[PBEsol] TaNbCN in P3m1: density of states within about 0.4 eV of the Fermi energy = 0.484 states/eV per atom
[LDA] tetragonal WSi2 in I4/mmm: K0 = 239 GPa; vs experiment: bulk modulus 222 GPa
[PET-OMAD-S (machine-learned potential)] ZrTiNbN3 in P3m1: shear modulus (VRH average) = 130.9 GPa, Hill-averaged Young's modulus = 337.2 GPa, second-order elastic constant C11 = 422.9 GPa, second-order elastic constant C12 = 149.3 GPa, second-order elastic constant C13 = 216.3 GPa, second-order elastic constant C33 = 371.7 GPa
[PBE+D3(BJ)] SnSeTe, freestanding sheet, two layers, parallel, Te over Te: lattice parameter a = 3.956 Å, average nearest-neighbour interatomic distance = 2.827 Å, vertical height h between the lowest and highest atoms = 9.592 Å, centre-to-centre interlayer spacing = 6.183 Å
[LDA] monoclinic SnMoNi₆ in P2₁/m, 2 + 2 superlattice: density of states within about 0.4 eV of the Fermi energy = 0.771 states/eV per atom
[PBE] CaZrIr4 in Pmma, 2 + 2 superlattice (remark: doubtful: it includes the strain energy of another functional's geometry): ΔEf = -0.54 eV atom⁻¹
[revPBE] Al2SbBi in P-4m2 (remark: doubtful: it includes the strain energy of another functional's geometry): ΔEf = -0.06 eV atom⁻¹
[HSE06] PbSe, freestanding sheet, two layers, parallel, Pb over Se: computed band-gap energy = 0.91 eV
[PBEsol] trigonal EuSrAgAuAs₂ in P3m1, 1 + 1 superlattice: ΔEf = -0.88 eV atom⁻¹
[LDA] Ge4SSe3 in Pm: CBM effective mass = 0.23 mₑ
[PBEsol] orthorhombic CsSnClI₂ in Pmmm: lattice parameter a = 4.520 Å, b-axis lattice constant = 5.440 Å, lattice parameter c = 8.283 Å, D_calc = 4.411 g/cm3, average nearest-neighbour interatomic distance = 3.163 Å, mean I–neighbor distance (2 nearest neighbors) = 3.179 Å
[revTPSS] HfSe2, sheet, two layers, parallel, Se over Hf: IP = 5.55 eV
[GW (G0W0@PBE)] Sn4SSe3 in Pm: computed band-gap energy = 0.89 eV; vs experiment: Sn4SSe3 (alloy, Pnma): band gap 0.99 eV (77 K)
[LAK] PtAg2Au2 in P2/m, 1 + 1 superlattice (remark: doubtful: it includes the strain energy of another functional's geometry): ΔEf = 0.04 eV atom⁻¹
[PBE] trigonal HfTiTa₂Nb₂C₆ in P3m1, 1 + 1 superlattice: density of states within about 0.4 eV of the Fermi energy = 0.303 states/eV per atom
[r²SCAN] cubic perovskite LaScO3 in Pm-3m: orientationally averaged effective hole mass (harmonic average) = 0.753 mₑ
[PBE] PbSnSSe in Pmm2: cell volume per atom = 28.3 Å^3/atom
[PBEsol] tetragonal Ca₂TeSe in P4/nmm, 2 + 2 superlattice (remark: doubtful): CBM effective mass = 0.35 mₑ
[LDA] Bi₂Se₃, freestanding sheet, two layers, turned 180°, Se over Bi: electron affinity χ = 5.22 eV
[rev-vdW-DF2] trigonal TaNbSeSTe₂ in P3m1, 2 + 2 superlattice: cell volume per atom = 23.9 Å^3/atom
[LDA] orthorhombic AgNi₂Sn in Pmm2: computed band-gap energy = 0.00 eV
[BLYP] tetragonal MgCdTe₂ in P-4m2: CBM effective mass = 0.13 mₑ
[PBEsol] orthorhombic TaWMo₂As₄ in Pmm2 (remark: doubtful: it includes the strain energy of another functional's geometry): ΔEf = -0.26 eV atom⁻¹
[PBEsol] orthorhombic Cu₂PdSn in Pmn2₁: computed band-gap energy = 0.00 eV
[LDA] monoclinic Hf₃Zr₃C₂N₂ in Pm, 1 + 1 superlattice: D_calc = 10.16 g/cm3, average nearest-neighbour interatomic distance = 2.231 Å, lattice parameter a = 5.612 Å, b-axis lattice constant = 3.235 Å, lattice parameter c = 7.982 Å, interaxial angle β in the conventional cell = 103.9 degrees
[r²SCAN] orthorhombic MnFeCoNi in Pmmn, 1 + 1 superlattice: net magnetization = 2.19 μB per atom; vs experiment: MnFeCoNi (fcc, Fm-3m): saturation moment per atom 0.19 μB (as-cast, not at 0 K)
[r²SCAN] hexagonal In₂MnAlO₆ in P-6m2, 1 + 1 superlattice: net magnetization = 0.40 μB per atom
[PET-MAD-S 1.6 (machine-learned potential)] trigonal TiPtSe₂Te₂ in P3m1, 2 + 2 superlattice: cell volume per atom = 25.2 Å^3/atom
[rSCAN] orthorhombic TaNb₃As₂P₂ in Pmm2 (remark: doubtful: it includes the strain energy of another functional's geometry): ΔEf = -0.89 eV atom⁻¹
[r2SCAN+rVV10] trigonal Pd₂Cu₂InSnBi₂ in P3m1, 1 + 1 superlattice: cell volume per atom = 20.4 Å^3/atom
[PBE] orthorhombic FeCoB₂ in Pmma, 1 + 1 superlattice: mean Fe–neighbor distance (7 nearest neighbors) = 2.125 Å
[PBE] marcasite-type RuSb₂ in Pnnm: ΔEf = -0.23 eV atom⁻¹; vs experiment: formation enthalpy -50.4 kJ/mol (give or take 0.016, by direct synthesis calorimetry)